With PET-OMat-S (machine-learned potential), we obtain for Fe2Co2Pd4As3P (Fmm2) (+3.6% shear deformation between [010] and [001]) a ΔE vs. the undeformed cell of 1.088 meV per atom and a τ of 0.765 GPa.
Calculations on SrZnSn2 (Cmcm) with DFT-r2SCAN yield a ΔEf of -0.45 eV per atom.
With HSE06+BSE, we obtain for PbCdF4 (P4/mmm) (at 20 GPa) a binding energy E_bind of the lowest momentum-direct exciton of 0.526 eV, an energy of the lowest optically active exciton of 4.853 eV and a n(589 nm) with excitonic effects of 1.914.
With PET-OMat-S (machine-learned potential), we obtain for NiIr2Cu21 (P2/m) an incompressibility of 157 GPa.
Calculations on U2PtC2 (I4/mmm) with PBEsol+SOC yield a computed energy band gap of 0.00 eV. In the lab, U2PtC2 (I4/mmm) shows a band gap of 0 eV (a metal, no gap).
With DFT-HSE06, we obtain for InB3N2P2 (Pmm2) (biaxial ε∥ = +3%, (010) plane) a computed minimum vertical band gap of 0.823 eV and a median energy of optical transitions of 2.748 eV.
Calculations on Ba2GaNbO6 (Fm-3m) with DFT-HSE06 yield a ΔEf of -2.81 eV per atom.
With DFT-HSE06, we obtain for BaWN3 (C2/m) a computed energy band gap of 2.04 eV.
With DFT-r2SCAN, we obtain for PdNi2B (Cmcm) (biaxial ε∥ = -0.5%, (001) plane) a density of states within about 0.2 eV of the Fermi energy of 0.586 states/eV per atom, a ΔE vs. the undeformed cell of 0.311 meV per atom and an average in-plane stress (σxx + σyy)/2 (tensile > 0) of -1.069 GPa.
Calculations on Sr3Zr2O7 (I4/mmm) with rigid-ion Morse (force field) yield a cell volume per atom of 15.2 A^3/atom.
With CAM-B3LYP+SOC, we obtain for TlLuTe2 (P63/mmc) a lowest optical phonon frequency at Γ (imaginary shown as negative) of 23.54 cm^-1.
With DFT-r2SCAN, we obtain for CuLaOTe (P4/nmm) (lattice parameters set to CuInOTe values) an average nearest-neighbor distance of 2.458 angstrom and a La-site bond length averaged over the 4 nearest neighbours of 2.333 angstrom.